tetragonal Cs₂AgScCl₆ (P4/mmm, tetragonal) (+1.5% (001) biaxial strain) was studied in SevenNet-0+D3(BJ) (machine-learned potential), where its volume equals 30 Å³ per atom. Within MACE-MPA-0 (machine-learned potential), orthorhombic Sb₂WO₆ (Aea2, orthorhombic) (remark: doubtful: it relaxed to a cell whose proportions differ from the given one's by over 8%) is found to have a volume of 15 Å³ per atom. Experimentally, Sb2WO6 (P-1) has a volume of 14.04 Å³/atom (295 K, diffraction). Within rev-vdW-DF2, trigonal TiPtS₂Se₂ (P3m1, trigonal) is found to have a volume of 20 Å³ per atom. rock-salt TaC (Fm-3m) was studied in SevenNet-0 (machine-learned potential), where its volume equals 11 Å³ per atom. In experiments on TaC (Fm-3m), the volume is 11.04 Å³/atom (diffraction). rhombohedral YLuSe₂F₂ (R-3m, rhombohedral) (-1.6% (0001) biaxial strain) was studied in GGA-PBEsol, where its volume equals 20 Å³ per atom. Within r²SCAN, monoclinic KLaSiS₄ (P2₁/m, monoclinic) (+2.4% (001) biaxial strain) is found to have a volume of 27 Å³ per atom. Within GGA-PBEsol, rhombohedral NiAgAl₂ (R3m, rhombohedral) (+3% (0001) biaxial strain) is found to have a volume of 15 Å³ per atom. Within LDA, Ni2Al (P-3m1) is found to have a volume of 11 Å³ per atom. Within GGA-PBEsol, K6NbAsSe8 (R3) is found to have a volume of 31 Å³ per atom. Within PET-OMAD-S (machine-learned potential), orthorhombic Nb₅MoN₆ (Amm2, orthorhombic) (ε_[010] = -2%, uniaxial) is found to have a volume of 10 Å³ per atom. monoclinic In₄GaAs₂Sb₃ (Cm, monoclinic) was studied in PET-OMAD-S (machine-learned potential), where its volume equals 31 Å³ per atom. Within r²SCAN, Sn2GeTe3 (P-3m1) (+2% uniaxial strain along [0001]) is found to have a volume of 31 Å³ per atom. Within GGA-PBEsol, h-WO₃ (P6/mmm, hexagonal) (P = 5 GPa) is found to have a volume of 15 Å³ per atom. In the lab, WO3 (P6/mmm) at ambient pressure shows a volume of 14.99 Å³/atom (diffraction). Within GGA-PBEsol, tetragonal Sn₅OS₄ (I4/mmm, tetragonal) is found to have a volume of 22 Å³ per atom. 10H-SiC (P3m1, trigonal) (ε_[0001] = -1%, uniaxial) was studied in Vashishta (force field), where its volume equals 10 Å³ per atom. Measurements on unstrained SiC (P3m1) find a volume of 10.34 Å³/atom (diffraction). cubic Au₃Zn (Pm-3m, cubic) was studied in GGA-PBE, where its volume equals 17 Å³ per atom. As measured, Au3Zn (Cmce) has a volume of 16.26 Å³/atom (diffraction). Os4Li3Si3 (C2/m) was studied in GGA-PBEsol, where its volume equals 12 Å³ per atom. Within GGA-PBE, orthorhombic PdNiGe₂ (Pmn2₁, orthorhombic) is found to have a volume of 15 Å³ per atom. Within r²SCAN, orthorhombic KLuZr₂O₆ (Pmm2, orthorhombic) is found to have a volume of 15 Å³ per atom. Within GGA-PBEsol, 2H-GaSb is found to have a volume of 29 Å³ per atom. Within GGA-PBE, orthorhombic Mo₃NbC₃Si (Immm, orthorhombic) is found to have a volume of 12 Å³ per atom. Within PET-OMat-S (machine-learned potential), tetragonal InGa₃Al₂N₆ (P-4m2, tetragonal) (-0.75% (110) biaxial strain) is found to have a volume of 12 Å³ per atom. CoCuSi2 (Pmn21) (-1.5% biaxial strain in the (100) plane) was studied in GGA-PBE, where its volume equals 12 Å³ per atom. Within GGA-PBE, monoclinic GeSi₂O₆ (C2, monoclinic) is found to have a volume of 14 Å³ per atom.